First-principles data

We ran TM on YSc₃Sb₄ [Cmmm] and found that its density of states within about 0.4 eV of the Fermi level is 0.189 states/eV per atom. When P substituting for Se (site 1 of 5) in Nb2W2S3Se5 [Pm] (1 in 10) is calculated with SCAN+rVV10, the density of states within about 0.4 eV of the Fermi level is 0.417 states/eV per atom. We ran optB88-vdW on the point defect Bi_S in V₂CS₂ [R3̄m] (1 in 14) and found that its density of states within about 0.4 eV of the Fermi level is 0.418 states/eV per atom. When the point defect Nb_In in PdIn [Pm3̄m] (1 in 16) is calculated with HSEsol, the density of states within about 0.4 eV of the Fermi level is 0.363 states/eV per atom. We ran OFR2 on a neutral Ni-on-Al antisite (site 4 of 7) in Rh3CoNi3Al7 [P1] (28-atom cell) and found that its density of states within about 0.4 eV of the Fermi level is 0.548 states/eV per atom. We ran GGA-PBEsol on the neutral point defect Ni_Cu (site 2 of 3) in Ni₄Cu₃Al [Pmm2] (32-atom cell) and found that its density of states within about 0.4 eV of the Fermi level is 0.874 states/eV per atom. We ran TASK on Ca₂Pt₃NiSi₄ [P4̄m2] and found that its density of states within about 0.4 eV of the Fermi level is 0.410 states/eV per atom. When the point defect S_C (site 3 of 3) in TaNb₅C₆ [P3̄m1] (1 in 24) is calculated with GGA-PBEsol, the density of states within about 0.4 eV of the Fermi level is 0.324 states/eV per atom. When the point defect Ta_Ti in ZrTi₂Pt₉ [P4/mmm] (1 in 4) is calculated with WC (remark: doubtful: the average over energy may be far from the value at the Fermi level itself, and can even change the other way), the density of states within about 0.4 eV of the Fermi level is 0.800 states/eV per atom. We ran HSE on VPd₅As [P4/mmm] and found that its density of states within about 0.4 eV of the Fermi level is 0.251 states/eV per atom, its spin polarisation near the Fermi level is 34.27 % and its largest spin moment on one atom is 2.022 μB. When a neutral Hf vacancy in HfSbSe4 [C2/m] (36-atom cell) is calculated with TASK, the density of states within about 0.4 eV of the Fermi level is 0.412 states/eV per atom. We ran r²SCAN on the point defect Sc_Au in TiAu₂ [I4/mmm] (1 in 18) and found that its density of states within about 0.4 eV of the Fermi level is 0.556 states/eV per atom, its spin polarisation near the Fermi level is 42.51 %, its net spin moment of the cell is 8.379 μB and its largest spin moment on one atom is 0.986 μB. We ran HSE on the point defect Pt_Ru (next to 1 In, 7 Nb and 6 Ru) in Nb₃Ru₄In [R3̄m] (1 in 16) and found that its density of states within about 0.4 eV of the Fermi level is 0.450 states/eV per atom. We ran LDA on Ti4CuBi2 [I4/mcm] and found that its density of states within about 0.4 eV of the Fermi level is 1.279 states/eV per atom. When the neutral point defect Ga_Ir (site 2 of 3) in Y₂Ir₄GaGe₃ [P4̄m2] (30-atom cell) is calculated with r²SCAN+SOC, the density of states within about 0.4 eV of the Fermi level is 0.487 states/eV per atom. We ran TASK on Sc₄IrNi₂Cu [R3̄m] and found that its density of states within about 0.4 eV of the Fermi level is 0.517 states/eV per atom. We ran GGA-PBEsol on a neutral Fe vacancy (site 2 of 3) in Hf2ZrFe9 [R-3m] (36-atom cell) and found that its density of states within about 0.4 eV of the Fermi level is 1.093 states/eV per atom, its spin polarisation near the Fermi level is -6.93 %, its net spin moment of the cell is 35.69 μB and its largest spin moment on one atom is 1.829 μB. When the neutral point defect Ni_Ga in CaNi₂Ga [P6₃/mmc] (32-atom cell) is calculated with HSE, the density of states within about 0.4 eV of the Fermi level is 0.416 states/eV per atom. We ran HSE on PtAgCu2 [P4/mmm] and found that its density of states within about 0.4 eV of the Fermi level is 0.256 states/eV per atom. When the neutral point defect Vac_Ag in Ag₃Cu₄ [R3] (28-atom cell) is calculated with LDA, the density of states within about 0.4 eV of the Fermi level is 0.293 states/eV per atom. We ran BEEF-vdW on Mg3Y3PtAgAl [P-6] and found that its density of states within about 0.4 eV of the Fermi level is 0.705 states/eV per atom. We ran GGA-PBEsol on NaUO₄ [R3̄m] and found that its density of states within about 0.4 eV of the Fermi level is 0.391 states/eV per atom. When the point defect Cd_Zn in MgZnSn [Cmc2₁] (1 in 8) is calculated with OFR2, the density of states within about 0.4 eV of the Fermi level is 0.251 states/eV per atom. We ran vdW-DF-cx+U on Na substituting for Ca in Ca3AlO [Pm-3m] (1 in 24) and found that its density of states within about 0.4 eV of the Fermi level is 0.560 states/eV per atom. When Bi substituting for Y in YB6 [Pm-3m] (1 in 8) is calculated with r²SCAN, the density of states within about 0.4 eV of the Fermi level is 0.178 states/eV per atom. When AuCu₇Sn₈ [P2/m] is calculated with r²SCAN+D3(BJ)+SOC, the density of states within about 0.4 eV of the Fermi level is 0.315 states/eV per atom. We ran r²SCAN+D3(BJ)-ATM+SOC on the point defect Pt_Ag in La₂AgCu [Pmn2₁] (1 in 8) and found that its density of states within about 0.4 eV of the Fermi level is 0.847 states/eV per atom. When the point defect Li_Ag (site 7 of 8) in AuAg₈In₃ [P3m1] (1 in 32) is calculated with r²SCAN (remark: doubtful), the density of states within about 0.4 eV of the Fermi level is 0.236 states/eV per atom. When the point defect Ge_Sn in Cu₂Sn [P4/nmm] (1 in 8) is calculated with HISS, the density of states within about 0.4 eV of the Fermi level is 0.248 states/eV per atom. We ran HSE on the point defect Nb_Ta in Ta₂Mo₉ [P1̄] (1 in 6) and found that its density of states within about 0.4 eV of the Fermi level is 0.389 states/eV per atom. We ran r²SCAN on Fe3Ge [Pm-3m] and found that its density of states within about 0.4 eV of the Fermi level is 0.495 states/eV per atom, its spin polarisation near the Fermi level is 2.63 % and its largest spin moment on one atom is 2.749 μB. In the lab, it shows an ordered moment of 2.2 μB (for Fe, magnetization and Mossbauer spectroscopy). When the point defect Li_Mg in BaMgCuAs₂ [I4̄m2] (1 in 5) is calculated with r²SCAN, the density of states within about 0.4 eV of the Fermi level is 0.459 states/eV per atom.